Calculated properties

Compound, Symmetry, Functional, Remark, K0 [GPa], experiment
TaW2MoS8, P3m1, GFN1-xTB (tight binding), -, 60, -
In₂Fe₂CSe, P4mm, PET-OMat-S (machine-learned potential), -, 52, -
CdHgZnSe3, P3m1, DFT (PBE), -, 47, -
hcp Ni, P6₃/mmc, DFT (PBEsol), doubtful, 230, Ni (Fm-3m): bulk modulus = 186 GPa (300 K)
Zr₃Al, Pm3̄n, DFT (PBEsol), -, 106, -
cubic CdS, F4̄3m, DFT-LDA, -, 68, CdS (P63mc): bulk modulus = 60.7 GPa
In₅AlP₆, P4̄m2, GFN1-xTB (tight binding), -, 69, -
4H-Si, P63/mmc, DFT (r2SCAN), -, 98, "Si (Fd-3m): bulk modulus = 97.9 GPa (298 K, adiabatic, Voigt-Reuss-Hill average)"